Calculated properties

HgZnTe2 (space group R3m), -1.2% biaxial strain in the (0001) plane; PBE; atomic volume 33.0 Å^3/atom
Cs2Nb2I3Br3 (space group Amm2), biaxial ε∥ = -0.5%, (001) plane; LDA; a 5.722 Å; cell parameter along the b axis 7.947 Å; unit cell dimension c 14.16 Å; mass density 5.530 g/cm3; mean nearest-neighbour distance 2.860 Å; shortest Br–neighbor distance in the first coordination shell 2.670 Å
ordered Ta0.5Nb0.5C (space group R-3m), under uniaxial strain of +1.5% in the [0001] direction; PBEsol; atomic volume 11.1 Å^3/atom
SnSSe (space group P63mc); PBE+D3(BJ); frequency of the lowest Γ-point optical mode (negative values denote imaginary frequencies) -65.68 cm^-1
Sc2BiRuO6 (space group R3); MACE-MPA-0 (machine-learned potential); frequency of the lowest Γ-point optical mode (negative values denote imaginary frequencies) 109.0 cm^-1
PbSi3C2Ge2 (space group P3m1), pressure: 15 GPa; PBEsol; a 3.049 Å; unit cell dimension c 14.17 Å; mass density 6.709 g/cm3; mean nearest-neighbour distance 2.097 Å; ⟨d⟩ from the Pb site to its 10 NNs 3.029 Å
inverse Heusler Fe2NiSi, pressure: 5 GPa; MS2; calculated bandgap energy 0.00 eV
CoAs (space group Cmc21); PET-OMat-S (machine-learned potential); atomic volume 13.9 Å^3/atom [expt.: CoAs (Cmcm): volume = 13.43 Å³/atom (diffraction)]
Ni3Al4 (space group C2/m); LDA; DOS near EF (about ±0.2 eV) 0.493 states/eV per atom
Hf2ZrSe6 (space group P-31m), at 6 GPa; PBE+D3(BJ); volumetric strain -11.31 %
Sr2SnPbO6 (space group P4/mmm); MACE-MPA-0 (machine-learned potential); atomic volume 14.9 Å^3/atom
HfTiZr2S8 (space group C222), biaxial ε∥ = +1.5%, (100) plane; PET-OMat-S (machine-learned potential); atomic volume 23.8 Å^3/atom